Computed values

Na$_2$BeSiO$_4$ in I$\bar{4}$, No. 82 by HSE06 -> formation energy per atom -2.5 eV atom⁻¹
indium(II) telluride in C2/m, No. 12 by r2SCAN+rVV10 -> V/N 37 Å^3/atom; vs observed: InTe (Fm-3m): volume 29.22 Å³/atom (diffraction)
GaBr$_2$O$_4$(ClO$_2$) in P1, No. 1, gap: HSE06, wavelength: 589, thickness: 500 by r2SCAN with independent particles and HSE06's gap, at 589 nm -> refractive index at 589 nm (for photon energies below the direct gap) 1.79, birefringence Δn at 589 nm for a photon energy below the direct gap 0.433
CaCu in Pm$\bar{3}$m, No. 221 by LDA -> V/N 20 Å^3/atom
NaCaInAs$_2$ in Cmc2$_1$, No. 36 by HSE06 -> V/N 24 Å^3/atom
ZnP2S3 in P3 by an independent-particle absorption spectrum (r2SCAN+rVV10, shifted to HSE06's gap) -> Δn at 589 nm 0.296, refractive index n (λ = 589 nm) 2.48, calculated blueshift of the optical absorption onset from the electronic band gap 0.43 eV
PaSi$_3$ in Pm$\bar{3}$m, No. 221 by r2SCAN -> formation energy per atom -0.3 eV atom⁻¹
TlPbBr$_3$ in Cmcm, No. 63 by r2SCAN+rVV10 -> magnetization M 0.0 μB per atom
Bi$_2$In$_2$Te$_2$Se$_3$ in R$\bar{3}$m, No. 166 by r2SCAN+rVV10 -> magnetization M 0.0 μB per atom
ordered Mg$_{0.5}$Zn$_{0.5}$SnO$_3$ in R3, No. 146 by a calculation of effective masses (r2SCAN on HSE06's structure, without spin-orbit coupling) -> ⟨m$_h$*⟩ 3.20 m₀, electron DOS mass 0.27 m₀, minimum directional electron effective mass 0.28 m₀, largest principal value of the conduction-band effective mass tensor 0.28 m₀, energy separation to the next conduction band at the CBM 4.24 eV, hole density-of-states effective mass 4.96 m₀
cristobalite-type germanium oxide in P4$_1$2$_1$2, No. 92 by r2SCAN -> static ε$_r$ 5; vs observed: GeO2 (P42/mnm): static permittivity 14.5 (single crystal, in the basal plane, infrared reflectance)
NbPt2Sn2 in R3m by r2SCAN with spin-orbit coupling -> average spin splitting at the Fermi level (r2SCAN) 127 meV
Nd2SbTe3 in P21/m by r2SCAN+rVV10 -> formation energy per atom -1.5 eV atom⁻¹
thallium tetrachloroaurate in P4/mcc, No. 124 by r2SCAN+rVV10 -> static ε$_r$ 9
ZnIn2Te4 in I-42m by HSE06 -> calculated smallest direct band-gap energy E$_g$,dir 1.45 eV; vs observed: ZnIn2Te4 (I-4): smallest direct gap 1.87 eV (reflectivity)
SrCaSn in Pnma, No. 62, temperature: 300, doping: 18 by r2SCAN -> Fermi surface complexity factor at an electron concentration of 10¹⁸ cm⁻³ and 300 K 1.7, n-type power factor anisotropy at 300 K (best-axis peak over worst-axis value at the same doping) 2.3, Fermi surface complexity factor at a hole concentration of 10¹⁸ cm⁻³ and 300 K 1.8, p-type PF_best/PF_worst at 300 K and the optimal doping for the best axis 9.6
Sc$_3$GaN in Pm$\bar{3}$m, No. 221 by r2SCAN -> magnetization M 0.0 μB per atom
tetragonal potassium azide, temperature: 300, bands: hse06, carriers: holes, doping: 19 by perturbation theory (r2SCAN) -> ε$_{inf}$ specified in the AMSET settings 2.5
TaPb in P4/mmm, No. 123 by r2SCAN+rVV10 -> V/N 24 Å^3/atom
CsSn$_2$Br$_5$ in I4/mcm, No. 140 by r2SCAN+rVV10, averaged at 300 K -> ⟨m$_h$*⟩ 2.82 m₀
Nb3In in Fm-3m by r2SCAN -> formation energy per atom 0.0 eV atom⁻¹
Ba$_4$TiSn$_3$O$_{12}$ in Im$\bar{3}$m, No. 229 by HSE06 -> calculated electronic band gap E$_g$ with SOC included 4.13 eV, mass density 6.97 g cm⁻³, energy above the lowest-energy combination of other phases 3 meV atom⁻¹
Ca$_3$PbS$_4$ in Pmmm, No. 47 by a calculation of effective masses (r2SCAN on HSE06's structure, without spin-orbit coupling) -> ⟨m$_h$*⟩ 0.39 m₀, electron DOS mass 0.808 m₀, minimum directional electron effective mass 0.425 m₀, largest principal value of the conduction-band effective mass tensor 0.791 m₀, energy separation to the next conduction band at the CBM 1.45 eV, hole density-of-states effective mass 0.481 m₀
LuHfSbTe in R3m, No. 160, wavelength: 800, thickness: 10 by PBEsol, from the optical spectrum -> plasma frequency ω$_p$ of the free electrons 4.36 eV